We ran LDA on AgCuS (Cmcm) (-1.2% biaxial strain in the (010) plane) (remark: doubtful: it relaxed to a cell whose proportions differ from the given one's by over 8%) and found that its mean atomic volume is 16 Å^3/atom. Experimentally, unstrained AgCuS (Cmcm) has a volume of 18.00 Å³/atom (diffraction).
When ordered Hf0.75Ti0.25N (Pm-3m) (+1.5% strain along [111], no Poisson relaxation) is calculated with PBE, the density of states within about 0.2 eV of the Fermi energy is 0.404 states/eV per atom, the strain energy Es is 2.937 meV/atom and the uniaxial stress (tension positive) is 6.281 GPa.
When ordered PbSe0.5Te0.5 (Pm) is calculated with GFN1-xTB (tight binding), the mean atomic volume is 28 Å^3/atom.
When NbVN2 (Pmm2) is calculated with r2SCAN, the mean atomic volume is 10 Å^3/atom.
When AlBN2 (P3m1) ((0001) plane strained biaxially by -2.4%) is calculated with PW91, the calculated lowest direct band-gap energy E_dir is 5.024 eV.
When fluorite-type PtAl2 (Fm-3m) is calculated with PBE, the wavenumber of the lowest-lying optical phonon at the Brillouin zone centre (negative if imaginary) is 229.0 cm-1.
We ran r2SCAN on WHfCAl (R3m) (same cell size and shape as WTiCAl) and found that its calculated band gap is 0.0 eV.
We ran LDA on a two-dimensional structure of NiPS3 (remark: doubtful) and found that its unit-cell parameter a is 5.666 Å, its mean nearest-neighbour distance is 2.094 Å, its separation of the outermost nuclei along the surface normal is 2.866 Å, its min. Ni–1NN distance is 2.326 Å and its longest Ni–neighbour distance in the first coordination sphere is 2.326 Å.
When TiCu (P-6m2) is calculated with SevenNet-l3i5 (machine-learned potential), the E_form is 0.2 eV atom⁻¹. In the lab, TiCu (P4/nmm) shows a formation enthalpy of -19.2 kJ/mol (powder, high-temperature calorimetry).
When Ba2SnTiO6 (Fm-3m) (uniaxially strained by +2% along [001]) is calculated with rigid-ion Morse (force field), the strain energy Es is 2.523 meV/atom and the uniaxial stress (tension positive) is 2.950 GPa.
We ran PBEsol on VMoN2 (P-6m2) (same cell size and shape as TiMoN2) and found that its mean nearest-neighbour distance is 2.130 Å and its average of the 6 shortest interatomic distances from the V site is 2.116 Å.
We ran GFN1-xTB (tight binding) on Nb2S5 (I4/mmm) and found that its mean atomic volume is 33 Å^3/atom.
We ran PBE on NaLiC2 (Imm2) (+3% biaxial strain in the (010) plane, other dimensions held) and found that its electron effective mass m* is 0.80 mₑ.
When ordered Hg0.5Zn0.5S0.5Te0.5 (Pmm2) ((001) plane strained biaxially by +0.8%) is calculated with PBE, the mean atomic volume is 28 Å^3/atom.
We ran CHGNet 0.3.0 (machine-learned potential) on ordered Hf0.25Ti0.75O2 (P-4m2) and found that its mean atomic volume is 11 Å^3/atom.
We ran MACE-MPA-0 (machine-learned potential) on KLaRu2O6 (I-42m) ((001) plane strained biaxially by -1.5%) and found that its strain energy Es is 3.235 meV/atom and its direction-averaged in-plane stress σip (positive for tension) is -2.794 GPa.
When Sc3InN4 (Cmmm) (+1.2% biaxial strain in the (001) plane) is calculated with PBEsol, the wavenumber of the lowest-lying optical phonon at the Brillouin zone centre (negative if imaginary) is 131.5 cm-1.
When Ta3WMo2 (Amm2) is calculated with r2SCAN, the density of states within about 0.2 eV of the Fermi energy is 0.678 states/eV per atom.
We ran r2SCAN on EuGe2-type CaSi2 (remark: doubtful: differences from other cells or methods may come from unequal k-meshes, smearings or other settings) and found that its wavenumber of the lowest-lying optical phonon at the Brillouin zone centre (negative if imaginary) is 180.3 cm-1.
When RuCu2Al6 (I4/mmm) is calculated with r2SCAN, the mean atomic volume is 16 Å^3/atom.
We ran PBEsol on Au3Pd2Cu2Al2 (P3m1) (uniaxially strained by +1.5% along [0001]) and found that its calculated band gap is 0.0 eV.
We ran LDA on ordered Al0.25In0.75N (Cm) ((010) plane strained biaxially by -2.25%) and found that its mean atomic volume is 13 Å^3/atom.
When Na2Zn2SiSe (P4mm) ((001) plane strained biaxially by +3%) is calculated with PBEsol, the strain energy Es is 8.627 meV/atom and the direction-averaged in-plane stress σip (positive for tension) is 2.315 GPa.
When a two-dimensional structure of Al5InTe3Se3 (strained +2% along both in-plane axes) is calculated with PBEsol, the electron effective mass m* is 0.25 mₑ.
We ran PBE on ordered AlP0.2As0.4Sb0.4 (Cm) (uniaxially strained by +1.2% along [001]) (remark: doubtful) and found that its hole effective mass (harmonic mean over directions) is 0.338 mₑ.
We ran MACE-MPA-0 (machine-learned potential) on AgAu2Sn (F-43m) and found that its stiffness matrix element C11 is 70.12 GPa, its stiffness matrix element C12 is 89.00 GPa and its stiffness matrix element C44 is 20.63 GPa.
When ordered SrTe0.75Se0.25 (Pm-3m) is calculated with PBEsol, the calculated lowest direct band-gap energy E_dir is 1.621 eV.
We ran rev-vdW-DF2 on ordered GeS0.25Se0.5Te0.25 (Pm) (uniaxially strained by +2% along [100]) and found that its longest S–neighbour distance in the first coordination sphere is 2.511 Å and its ⟨ε⊥⟩ is -0.621 %.
We ran PBE on Y3Ni6Si2 (Im-3m) (+1.2% uniaxial strain along [111]) and found that its mean atomic volume is 16 Å^3/atom.
We ran LDA on t-HfO2 ((100) plane strained biaxially by -3.6%) and found that its strain energy Es is 32.58 meV/atom and its direction-averaged in-plane stress σip (positive for tension) is -14.54 GPa.
We ran PBE on ordered Ge1.5Si1.5N4 (Cc) ((010) plane strained biaxially by +3%) and found that its strain energy Es is 23.69 meV/atom and its direction-averaged in-plane stress σip (positive for tension) is 10.46 GPa.
When PtPdGe2 (P2_1/m) (uniaxially strained by +3% along [010]) is calculated with PBEsol, the density of states within about 0.2 eV of the Fermi energy is 0.261 states/eV per atom, the strain energy Es is 4.092 meV/atom and the uniaxial stress (tension positive) is 2.792 GPa.